Calculated properties

DFT-PBE gives TiSi₂TaC₄ (space group P3m1) (+0.8% biaxial strain in the (11-20) plane) a density of electronic states g(E) within roughly 0.2 eV on either side of the Fermi level of 0.288 states/eV per atom, an elastic strain energy of 1.754 meV atom⁻¹ and a mean in-plane stress (negative in compression) of 3.116 GPa.
PET-OMat-S (machine-learned potential) predicts that TlAg₂PS₄ (space group I4̄2m) has an E_f of -0.28 eV/atom.
rigid-ion Morse (force field) predicts that GeSi2O6 (space group C222) (+1.5% uniaxial strain along [010]) has a cell volume per atom of 15.0 Å³/atom.
PBE+D3(BJ) predicts that melonite (NiTe₂) (+1.5% biaxial strain in the (10-10) plane) has a cell volume per atom of 22.2 Å³/atom. When unstrained NiTe2 (P-3m1) is measured, the volume is 22.94 Å³/atom (diffraction).